## LuTlTeSe (space group P2_1/m)
HSE06 results
calculated band gap: 1.70 eV

## post-aragonite SrCO3 (space group Pmmn)
r2SCAN+rVV10 results
calculated band gap: 5.29 eV

## olivine FePO4 (space group Pnma)
r2SCAN+U results
calculated band gap: 2.31 eV

## tetragonal AgTmTe2
HSE06 results
remark: 4f levels left out
calculated band gap: 1.39 eV

## ZrCuKSe3 (space group Cmcm)
r2SCAN+rVV10 results
calculated band gap: 0.48 eV
observed: band gap = 0.9 eV (powder, diffuse reflectance)

## Zr2LuSbO4 (space group P4/mmm)
r2SCAN results
calculated band gap: 0.00 eV

## UPbO4 (space group Pbcm)
r2SCAN+rVV10 results
calculated band gap: 1.62 eV

## Os2LuGe2 (space group I4/mmm)
r2SCAN results
calculated band gap: 0.00 eV

## Sn3Ta13 (space group Fm-3)
PBE results
calculated band gap: 0.00 eV

## 2-MnP4
r2SCAN results
calculated band gap: 0.63 eV
observed: MnP4 (monoclinic 8-layer (8L), C2/c): band gap = 0.28 eV (single crystal, thermal gap, twice the resistivity activation energy, resistivity vs temperature)

## K3Ag(CN)3 (space group P-1)
HSE06 results
calculated band gap: 3.09 eV

## AuCs3O3 (space group C2/m)
DD-r2SCANH with spin-orbit coupling results
calculated band gap: 4.40 eV

## rhombohedral Sb2Te3
HSE06 results
calculated band gap: 0.43 eV
observed: band gap = 0.28 eV

## InCs6As3 (space group P2_1/m)
PBE results
calculated band gap: 0.53 eV

## CaCs2Br4 (space group Pbam)
DD-r2SCANH with spin-orbit coupling results
calculated band gap: 6.94 eV

## Hf2Ba3O7 (space group I4/mmm)
HSE06 results
calculated band gap: 5.19 eV

## AgI (space group P6_3/mmc)
HSE06 results
calculated band gap: 2.00 eV
observed: AgI (cubic): band gap = 2.8 eV

## Fe2Sr2O5 (space group Pmc2_1)
r2SCAN results
calculated band gap: 1.28 eV
observed: Fe2Sr2O5 (Ima2): band gap = 2.0 eV (film, optical transmission edge)

## EuCr2O4 (space group P2/c)
r2SCAN+U results
calculated band gap: 0.25 eV

## ZnCaF4 (space group I4_1/a)
HSE06 results
calculated band gap: 7.62 eV

## NaLaHf2S6 (space group C2/m)
HSE06 results
calculated band gap: 2.82 eV

## Al3PdNi2Sc3 (space group P-62m)
r2SCAN results
calculated band gap: 0.00 eV

## SiAs2O5 (space group P-42_1m)
PBE results
calculated band gap: 4.05 eV

## TaLaO4 (space group Cmc2_1)
HSE06 results
calculated band gap: 4.94 eV

## Ir5Y7Te8 (space group Amm2)
HSE06 results
calculated band gap: 0.88 eV

## TaLi3Te4 (space group P-43m)
HSE06 results
calculated band gap: 2.49 eV

## Ga2Ca5As6 (space group Pbam)
G0W0 with spin-orbit coupling results
calculated band gap: 0.94 eV

## TiF4 (space group P2_1/m), no spin
r2SCAN+rVV10 results
calculated band gap: 4.79 eV

## Th2AcP2 (space group I4/mmm)
r2SCAN results
calculated band gap: 0.00 eV

## HgO (space group Cmcm)
r2SCAN+rVV10 results
calculated band gap: 1.95 eV
observed: HgO (Pnma): band gap = 2.21 eV (300 K)

## PbRbBr3 (space group Pnma)
HSE06 with spin-orbit coupling results
calculated band gap: 3.15 eV

## TlGaO2 (space group I-42d), start: r²SCAN
GW (G₀W₀@r2SCAN) results
calculated band gap: 3.97 eV